First-principles data

Task: estimate the AM05 result for LiFePO4 in Pnma.
Answer: lattice parameter along the a axis 10.259 angstrom, lattice constant b 5.980 angstrom and c-axis lattice parameter 4.701 angstrom
In experiments on it, a = 10.332, b = 6.01, c = 4.692 Å (diffraction, on the paper's own axes).

Q: What does BLYP give for BaH2 in Pnma?
A: The lattice parameter along the a axis is 6.978 angstrom, the lattice constant b is 4.200 angstrom and the c-axis lattice parameter is 7.984 angstrom.
When BaH2 (Pnma) is measured, a = 6.81, b = 4.168, c = 7.87 Å (powder X-ray diffraction, on the paper's own axes).

Q: What does BEEF-vdW give for BaMn2P2 in I4/mmm, #139?
A: The lattice parameter along the a axis is 4.005 angstrom and the c-axis lattice parameter is 12.973 angstrom.
As measured, BaMn2P2 (I4/mmm) has a = 4.037, c = 13.061 Å.

Task: estimate the r2SCAN+D3 result for CdCl2 in R-3m.
Answer: lattice parameter along the a axis 3.840 angstrom and c-axis lattice parameter 17.501 angstrom
Measurements on it find a = 3.854 Å (CdCl2 type).

Task: estimate the r2SCAN+D3 result for LaAu2Ge2 in I4/mmm, #139.
Answer: lattice parameter along the a axis 4.438 angstrom and c-axis lattice parameter 10.450 angstrom
In the lab, it shows a = 4.422, c = 10.45 Å (ThCr2Si2-type tetragonal, 300 K, powder XRD).

Task: estimate the DFT-LDA result for Heusler Ni2TiGa in Fm-3m, #225.
Answer: lattice parameter along the a axis 5.748 angstrom
In the lab, it shows a = 5.88 Å (diffraction).

Q: What does MS2 give for A15 Cr3Ga?
A: The lattice parameter along the a axis is 4.585 angstrom.
When it is measured, a = 4.645 Å (Cr3Si type).

Q: What does vdW-DF2 give for tetragonal PtS?
A: The lattice parameter along the a axis is 3.623 angstrom and the c-axis lattice parameter is 6.326 angstrom.
In experiments on it, a = 3.47, c = 6.11 Å (cooperite, 298 K, X-ray diffraction).

Task: estimate the MS2 result for K2Hg3Sn2S8 in Aea2, #41.
Answer: lattice parameter along the a axis 19.750 angstrom, lattice constant b 10.038 angstrom and c-axis lattice parameter 8.580 angstrom
In experiments on K2Hg3Sn2S8 (Aea2), a = 19.563, b = 9.853, c = 8.467 Å (293 K, diffraction, on the paper's own axes).

Q: What does HSE give for Pt2B in P6_3/mmc, #194?
A: The lattice parameter along the a axis is 2.911 angstrom and the c-axis lattice parameter is 10.345 angstrom.

Q: What does rev-vdW-DF2 give for Sr2PbO4-type Cd2SnO4?
A: The lattice parameter along the a axis is 5.613 angstrom, the lattice constant b is 9.990 angstrom and the c-axis lattice parameter is 3.219 angstrom.
Measurements on it find a = 5.546, b = 9.888, c = 3.193 Å (diffraction, on the paper's own axes).

Task: estimate the BLYP result for ZrNiSn half-Heusler.
Answer: lattice parameter along the a axis 6.239 angstrom
When it is measured, a = 6.113 Å (high-resolution synchrotron powder diffraction).

Task: estimate the HSE result for hexagonal ZnS.
Answer: lattice parameter along the a axis 3.833 angstrom and c-axis lattice parameter 6.277 angstrom
In experiments on ZnS (P63mc), a = 3.81, c = 6.24 Å (wurtzite 2H).

Q: What does r2SCAN-L give for stannite Cu2ZnGeSe4?
A: The lattice parameter along the a axis is 5.605 angstrom and the c-axis lattice parameter is 11.256 angstrom.
Experimentally, it has a = 5.606 Å (reported as stannite, Cu/Zn disorder likely, X-ray diffraction).

Q: What does DFT-LDA give for Rb2AgVS4 in Fddd, #70?
A: The lattice parameter along the a axis is 5.616 angstrom, the lattice constant b is 12.959 angstrom and the c-axis lattice parameter is 22.298 angstrom.
In experiments on it, a = 5.82, b = 13.359, c = 23.184 Å (diffraction, on the paper's own axes).

Task: estimate the DFT-LDA result for Hf2SnC MAX phase in P6_3/mmc, #194.
Answer: lattice parameter along the a axis 3.273 angstrom and c-axis lattice parameter 14.259 angstrom
In experiments on Hf2SnC (P63/mmc), a = 3.32, c = 14.388 Å.